We ran MACE-MPA-0 (machine-learned potential) on intermetallic Ba6AgIn (P-6m2, #187) (at 0.5 GPa) and found that its average volume per atom is 43.9 Å^3/atom.

When FPW (P-6m2, #187) (at 1 GPa) is calculated with rev-vdW-DF2, the average volume per atom is 14.7 Å^3/atom.

We ran GFN1-xTB (tight binding) on ordered ZrS0.5Se1.5 (P3m1, #156) (remark: doubtful: it relaxed to a cell whose proportions differ from the given one's by over 8%) and found that its average volume per atom is 23.1 Å^3/atom.

When C3GeSi4 (Cm, #8) (-1% uniaxial strain along [001]) is calculated with DFT (PBEsol), the average volume per atom is 12.4 Å^3/atom.

When gallium sulfide (GaS) (P6_3mc, #186) is calculated with vdW-DF-C09, the average volume per atom is 21.5 Å^3/atom. Experimentally, GaS (P63/mmc) has a volume of 21.57 Å³/atom (diffraction).

When Mg3S2Se (P3m1, #156) (at 3 GPa) is calculated with PET-OMat-S (machine-learned potential), the average volume per atom is 23.1 Å^3/atom.

We ran PW91 on TiWAl4 (Amm2) and found that its average volume per atom is 15.8 Å^3/atom.

We ran DFT (PBE) on GeHf3O8 (P-4m2, #115) and found that its average volume per atom is 11.2 Å^3/atom.

When GeSiO4 (Cmmm) is calculated with DFT (PBEsol), the average volume per atom is 8.6 Å^3/atom.

We ran PBE+D3(BJ) on ordered W0.5Mo0.5Se1.75Te0.25 (Pm, #6) (+1% biaxial strain in the (001) plane) and found that its average volume per atom is 20.7 Å^3/atom.

When C2SiTa (P6_3mc, #186) is calculated with DFT (PBEsol), the average volume per atom is 12.2 Å^3/atom.

When copper zinc tin selenide (Cu2ZnSnSe4) (I-42m, #121) (+3% biaxial strain in the (001) plane) is calculated with DFT (PBE), the average volume per atom is 24.4 Å^3/atom. Experiment gives unstrained Cu2ZnSnSe4 (I-42m) a volume of 22.93 Å³/atom (diffraction).

When CNTi2 (R-3m, #166) (+0.75% biaxial strain in the (0001) plane) is calculated with GFN1-xTB (tight binding), the average volume per atom is 9.6 Å^3/atom.

When Co3Pd (C2/m) (+0.75% biaxial strain in the (001) plane) is calculated with MEAM (force field), the average volume per atom is 12.3 Å^3/atom.

We ran PET-MAD-S 1.6 (machine-learned potential) on tantalum niobium vanadium nitride (TaNb3VN5) (R3m, #160) (at 4 GPa) and found that its average volume per atom is 10.2 Å^3/atom.

When intermetallic MnFe6Pt (Cmmm, #65) (at 4.5 GPa) is calculated with PET-OMat-S (machine-learned potential), the average volume per atom is 11.8 Å^3/atom.

We ran PET-OMat-S (machine-learned potential) on HfTiGe2Si2 (F222) and found that its average volume per atom is 16.2 Å^3/atom.

When platinum bismuth antimonide (PtBiSb) (R3, #146) is calculated with PET-MAD-S 1.6 (machine-learned potential), the average volume per atom is 24.4 Å^3/atom.

When zirconium fluoride (ZrF4) (P2/c, #13) is calculated with SevenNet-l3i5+D3(BJ) (machine-learned potential), the average volume per atom is 12.5 Å^3/atom. When ZrF4 (P42/m) is measured, the volume is 12.04 Å³/atom (293 K, diffraction).

We ran SevenNet-0 (machine-learned potential) on Ag2Cu2Al (I4mm) (-1.6% biaxial strain in the (001) plane) and found that its average volume per atom is 14.9 Å^3/atom.

We ran MACE-MPA-0 (machine-learned potential) on intermetallic Ru5Ir (P-6m2, #187) (+2.4% uniaxial strain along [1-100]) and found that its average volume per atom is 14.1 Å^3/atom.

We ran MACE-MPA-0 (machine-learned potential) on intermetallic Ag2Cu3InSn2 (Pm, #6) and found that its average volume per atom is 18.8 Å^3/atom.

We ran GFN1-xTB (tight binding) on As4BGa2In (P3m1, #156) and found that its average volume per atom is 21.5 Å^3/atom.

We ran r2SCAN meta-GGA on bismuth titanium aluminum oxide (Bi2TiAlO6) (P4/mmm, #123) (at 6 GPa) and found that its average volume per atom is 11.2 Å^3/atom.